Simulation summary

Li2MnF4 (R3m) by PBE => volume 11 Å3/atom
Ti3Ni3Si2B (P-62m) by r2SCAN => volume 12 Å3/atom
Co3MnO4 (Pmn21) by r²SCAN+U => volume 12 Å3/atom
bismoclite (BiOCl) (P4/nmm) by HSE06 => volume 20 Å3/atom [experiment: volume = 18.59 Å³/atom (diffraction)]
RbRu2P2 (I4/mmm) by r²SCAN+rVV10 => volume 21 Å3/atom
PbThCl6 (R-3) by PBE => volume 35 Å3/atom
ScPt2InAl (P42/mnm) by r2SCAN => volume 18 Å3/atom
CoRuP (P-62m) by r²SCAN+rVV10 => volume 12 Å3/atom
Ta2IrB6 (P-6m2), no spin by PBE => volume 10 Å3/atom
VMnH4 (P4/mmm) by r2SCAN => volume 7 Å3/atom
Li2NiCoO4 (C2/m) by r²SCAN+U => volume 8 Å3/atom
LiYb2In3 (P-6m2) by r2SCAN => volume 25 Å3/atom
FeNbO4 (C2/m) by r²SCAN+rVV10 => volume 13 Å3/atom [experiment: volume = 12.11 Å³/atom (diffraction)]
Mg2HgAs2 (P3m1) by r²SCAN+rVV10 => volume 21 Å3/atom
RhIr3S6 (Pc) by r2SCAN => volume 16 Å3/atom
VO (P-6m2) by r²SCAN+U => volume 10 Å3/atom [experiment: VO (Fm-3m): volume = 8.57 Å³/atom (diffraction)]